Computed values

rhombohedral Al5P3As2 in R3m, #160 | GFN1-xTB (tight binding) (remark: without LO-TO splitting) | highest Γ-point phonon frequency 426 cm^-1
R8 silicon, ε_biax = -2% in the (0001) plane | spline MEAM (force field) (remark: doubtful: this method may have relaxed the cell to another structure than the given one; without LO-TO splitting) | highest Γ-point phonon frequency 606 cm^-1 [expt.: unstrained Si (diamond cubic, Fd-3m): highest zone-centre phonon 520 cm⁻¹ (single crystal, micro-Raman)]
trigonal CdCu3O4 in P3m1, #156 | MACE-MPA-0 (machine-learned potential) (remark: without LO-TO splitting) | highest Γ-point phonon frequency 480 cm^-1
Lu in P63/mmc | MACE-MPA-0 (machine-learned potential) (remark: without LO-TO splitting) | highest Γ-point phonon frequency 71 cm^-1
B2 HfRu in Pm-3m, #221 | DFT (PBE) (remark: without LO-TO splitting) | highest Γ-point phonon frequency 162 cm^-1
zinc-blende ZnS, [110], [001] shear strain component = +4.5% | Stillinger-Weber (force field) (remark: without LO-TO splitting) | highest Γ-point phonon frequency 475 cm^-1 [expt.: unstrained ZnS (F-43m): highest zone-centre phonon 277 cm⁻¹ (Raman scattering at room temperature)]
cubic SrNaIn2 in Fm-3m, #225, -2.4% axial strain in the [110] direction | DFT (PBE) (remark: without LO-TO splitting) | highest Γ-point phonon frequency 149 cm^-1
monoclinic ScSbSTe2 in Cm, #8 | PET-OMAD-S (machine-learned potential) (remark: without LO-TO splitting) | highest Γ-point phonon frequency 274 cm^-1
trigonal WMoRh3Al7 in P312, #149 | MACE-MPA-0 (machine-learned potential) (remark: without LO-TO splitting) | highest Γ-point phonon frequency 295 cm^-1
hexagonal Gd2O3 in P-3m1 | DFT (PBEsol) (remark: without LO-TO splitting) | highest Γ-point phonon frequency 473 cm^-1 [expt.: Gd2O3 (Ia-3): highest zone-centre phonon 569 cm⁻¹ (powder, Raman)]
tetragonal CrFeNi2 in P4mm, #99 | MACE-MPA-0 (machine-learned potential) (remark: without LO-TO splitting) | highest Γ-point phonon frequency 246 cm^-1
trigonal NiCuAl2 in P3m1, #156 | DFT (PBEsol) (remark: without LO-TO splitting) | highest Γ-point phonon frequency 365 cm^-1
GeSnSe4, atomically thin sheet, +2.4% in-plane biaxial strain | PET-OMAD-S (machine-learned potential) (remark: without LO-TO splitting) | highest Γ-point phonon frequency 263 cm^-1
trigonal MgZn3S2Se2 in P3m1, #156, -1.5% axial strain in the [0001] direction | DFT (PBE) (remark: without LO-TO splitting) | highest Γ-point phonon frequency 370 cm^-1
antimony tritelluride (Sb2Te3), atomically thin sheet | DFT (PBEsol) (remark: without LO-TO splitting) | highest Γ-point phonon frequency 178 cm^-1
InS in C2/m, +3% biaxial strain in the (010) plane, other dimensions held | CHGNet 0.3.0+D3(BJ) (machine-learned potential) (remark: doubtful: it relaxed to a cell whose proportions differ from the given one's by over 8%; without LO-TO splitting) | highest Γ-point phonon frequency 176 cm^-1 [expt.: unstrained InS (Pnnm): highest zone-centre phonon 317.6 cm⁻¹ (single crystal, 300 K, Raman scattering)]